Computed values

rev-vdW-DF2 predicts that ordered W<sub>0.5</sub>Mo<sub>0.5</sub>SeTe (P3m1, #156) has a cell length a of 3.418 Å and a length of lattice vector c of 13.54 Å. r²SCAN predicts that the P<sub>Sb</sub> defect (site 3 of 6) in Ga<sub>7</sub>AsSb<sub>6</sub> (Cm, #8) (1 in 18) has a cell length a of 7.397 Å, a b-axis length of 4.271 Å, a length of lattice vector c of 24.51 Å, an average of the 4 shortest interatomic distances from the doping site of 2.423 Å and a relative change in mean atomic volume of -1.664 %. PBEsol gives the Ag<sub>Zn</sub> defect in ordered LiZnAs<sub>0.75</sub>P<sub>0.25</sub> (P-43m, #215) (1 in 8) a cell length a of 5.846 Å, an average of the 4 shortest interatomic distances from the doping site of 2.588 Å and a relative change in mean atomic volume of 0.902 %. PBEsol predicts that ordered K<sub>0.5</sub>Li<sub>0.5</sub>BiO<sub>3</sub> (R3, #146) has a cell length a of 5.735 Å and a length of lattice vector c of 14.42 Å. PBE+D3(BJ) gives NbO<sub>2</sub> (P6<sub>3</sub>/mmc, #194) a cell length a of 2.966 Å, a length of lattice vector c of 9.482 Å, a crystal density of 5.742 g/cm3, an average nearest-neighbor distance of 2.076 Å and a mean layer spacing of 4.741 Å. Measurements on NbO2 (I41/a) find a density of 5.9 g/cm³ (single crystal, 293 K). PBE gives ordered Al<sub>0.75</sub>In<sub>0.25</sub> (R-3m, #166) (under -1.5% of biaxial strain in the (111) plane) a cell length a of 5.923 Å and a length of lattice vector c of 7.593 Å. r²SCAN gives As substituting for O (site 3 of 3) in Ta2O5 (Cmmm) (1 in 20) a cell length a of 3.782 Å, a b-axis length of 14.06 Å, a length of lattice vector c of 3.821 Å, an average of the 2 shortest interatomic distances from the doping site of 2.449 Å and a relative change in mean atomic volume of 5.276 %. PBEsol predicts that Co2HfSi2 (I4/mmm) has a cell length a of 3.689 Å, a length of lattice vector c of 9.522 Å, a crystal density of 9.035 g/cm3, an average nearest-neighbor distance of 2.342 Å and a shortest interatomic contact of 2.214 Å. PBE predicts that the Y<sub>Ca</sub> defect (next to 1 Ca, 12 Mg and 3 Sr) in ordered Sr<sub>0.25</sub>Ca<sub>0.75</sub>Mg<sub>2</sub> (P3m1, #156) (1 in 9) has a cell length a of 6.296 Å, a length of lattice vector c of 10.07 Å, an average of the 16 shortest interatomic distances from the doping site of 3.678 Å and a relative change in mean atomic volume of -0.809 %. PBEsol gives BaPd<sub>2</sub>CTe (Pmm2, #25) a cell length a of 3.912 Å, a b-axis length of 3.912 Å and a length of lattice vector c of 6.728 Å. PBEsol predicts that Al<sub>2</sub>CO (P-6m2, #187) has a cell length a of 3.454 Å, a length of lattice vector c of 4.071 Å, a crystal density of 3.237 g/cm3, an average nearest-neighbor distance of 1.994 Å and a shortest interatomic contact of 1.994 Å. Experimentally, Al2CO (wurtzite, P63mc) has a density of 3.09 g/cm³ (X-ray density). PBE gives P substituting for S (next to 1 Mg and 3 Zn) in MgCdZn2S4 (R3m) (6.25% P) a cell length a of 3.961 Å, a length of lattice vector c of 39.50 Å, an average of the 4 shortest interatomic distances from the doping site of 2.411 Å and a relative change in mean atomic volume of 0.200 %. r²SCAN predicts that Cd substituting for In in InGaTe2 (R-3m) (1 in 13) has a cell length a of 4.291 Å, a length of lattice vector c of 20.82 Å, an average of the 6 shortest interatomic distances from the doping site of 3.036 Å and a relative change in mean atomic volume of -0.248 %. r²SCAN predicts that ordered PbS<sub>0.6</sub>Se<sub>0.4</sub> (C2/m, #12) has a cell length a of 7.417 Å, a b-axis length of 4.282 Å and a length of lattice vector c of 17.65 Å. PBE gives the Al<sub>Ge</sub> defect (10-fold site) in MoGeSi (Pmn2<sub>1</sub>, #31) (12.5% Al) a cell length a of 3.397 Å, a b-axis length of 6.246 Å, a length of lattice vector c of 8.555 Å, an average of the 10 shortest interatomic distances from the doping site of 2.747 Å and a relative change in mean atomic volume of -0.078 %. PBEsol gives ordered TaAs<sub>0.5</sub>P<sub>0.5</sub> (Imm2, #44) a cell length a of 3.349 Å, a b-axis length of 3.390 Å, a length of lattice vector c of 11.45 Å, a crystal density of 11.96 g/cm3, an average nearest-neighbor distance of 2.535 Å and a shortest interatomic contact of 2.506 Å. PBE+D3(BJ) predicts that the Cd<sub>Ga</sub> defect (site 3 of 4) in ordered In<sub>0.5</sub>Ga<sub>0.5</sub>Se (Pm, #6) (1 in 8) has a cell length a of 8.362 Å, a b-axis length of 3.930 Å, a length of lattice vector c of 13.64 Å, an average of the 4 shortest interatomic distances from the doping site of 2.663 Å and a relative change in mean atomic volume of 0.347 %. PBE+D3(BJ) predicts that SnSSe (P-3m1) has a cell length a of 3.749 Å and a length of lattice vector c of 11.79 Å. In experiments on SnSSe (P-3m1), a = 3.716 Å (CdI2 type (C6)). PBEsol predicts that the Hg<sub>In</sub> defect (site 1 of 2) in ordered In<sub>0.4</sub>Ga<sub>0.4</sub>Al<sub>0.2</sub>As (Cm, #8) (1 in 6) has a cell length a of 7.117 Å, a b-axis length of 4.114 Å, a length of lattice vector c of 17.09 Å, an average of the 4 shortest interatomic distances from the doping site of 2.582 Å and a relative change in mean atomic volume of -0.486 %. PBEsol gives Y substituting for Sc in ScInAl2N4 (I-4) (1 in 4) a cell length a of 4.719 Å, a length of lattice vector c of 9.073 Å, an average of the 4 shortest interatomic distances from the doping site of 2.207 Å and a relative change in mean atomic volume of 1.497 %. r2SCAN+D3(BJ) gives TiSnTaS<sub>6</sub> (R3, #146) a cell length a of 6.189 Å, a length of lattice vector c of 17.22 Å, a crystal density of 4.709 g/cm3, an average nearest-neighbor distance of 2.434 Å and a mean layer spacing of 5.739 Å. PBE gives the C<sub>N</sub> defect in NaH<sub>2</sub>N (Fddd, #70) (1 in 8) a cell length a of 8.526 Å, a b-axis length of 8.773 Å, a length of lattice vector c of 11.03 Å, an average of the 2 shortest interatomic distances from the doping site of 1.120 Å and a relative change in mean atomic volume of 1.870 %. PBE+D3(BJ) predicts that Sb substituting for Se (next to 3 Hf) in HfZrSe4 (P-3m1) (1 in 16) has a cell length a of 3.720 Å, a length of lattice vector c of 12.16 Å, an average of the 3 shortest interatomic distances from the doping site of 2.915 Å and a relative change in mean atomic volume of -0.260 %. PBE predicts that ordered Sn<sub>0.5</sub>Ge<sub>0.5</sub>S (Cm, #8) has a cell length a of 7.182 Å, a b-axis length of 3.955 Å, a length of lattice vector c of 6.873 Å, a crystal density of 4.585 g/cm3, an average nearest-neighbor distance of 2.612 Å and a lattice parameter β (conventional cell) of 108.6 deg. PBEsol gives orthorhombic Ca<sub>3</sub>NAs a cell length a of 6.659 Å, a b-axis length of 9.460 Å, a length of lattice vector c of 6.659 Å, a crystal density of 3.312 g/cm3, an average nearest-neighbor distance of 2.513 Å and a shortest interatomic contact of 2.377 Å. Experimentally, it has a = 6.711, b = 9.52, c = 6.716 Å (diffraction, on the paper's own axes). r²SCAN gives Ga substituting for Cd in Zn3CdTe2Se2 (Cmm2) (1 in 4) a cell length a of 8.431 Å, a b-axis length of 8.598 Å, a length of lattice vector c of 5.958 Å and a relative change in mean atomic volume of -0.341 %. r²SCAN gives ordered In<sub>0.5</sub>Al<sub>0.5</sub>N (P3m1, #156) a cell length a of 3.308 Å, a length of lattice vector c of 5.455 Å, a crystal density of 5.455 g/cm3, an average nearest-neighbor distance of 1.951 Å and an In–neighbour distance averaged over the 4 closest atoms of 2.118 Å. PBEsol predicts that cubic BaTiO<sub>3</sub> has a cell length a of 3.973 Å, a crystal density of 6.176 g/cm3, an average nearest-neighbor distance of 2.151 Å and a Ti–neighbour distance averaged over the 6 closest atoms of 1.986 Å. As measured, it has a = 4 Å (cubic perovskite, approximate) and a density of 6 g/cm³ (cubic perovskite, approximate). PBE gives ordered K<sub>0.5</sub>Li<sub>0.5</sub>AuS (Amm2, #38) (remark: doubtful) a cell length a of 6.428 Å and a length of lattice vector c of 8.454 Å. r²SCAN predicts that sulvanite-type Cu<sub>3</sub>VSe<sub>4</sub> has a cell length a of 5.585 Å. As measured, it has a = 5.571 Å (295 K, combined Rietveld refinement of X-ray and neutron powder diffraction). PBEsol predicts that the Ti<sub>Ta</sub> defect in ZrTaC<sub>2</sub> (R-3m, #166) (1 in 7) has a cell length a of 3.206 Å, a length of lattice vector c of 15.79 Å, an average of the 6 shortest interatomic distances from the doping site of 2.222 Å and a relative change in mean atomic volume of -0.462 %. PBE predicts that the O<sub>As</sub> defect in Al<sub>3</sub>NAs<sub>2</sub> (I-4m2, #119) (1 in 10) has a cell length a of 3.601 Å, a length of lattice vector c of 16.20 Å, an average of the 4 shortest interatomic distances from the doping site of 2.212 Å and a relative change in mean atomic volume of -3.632 %.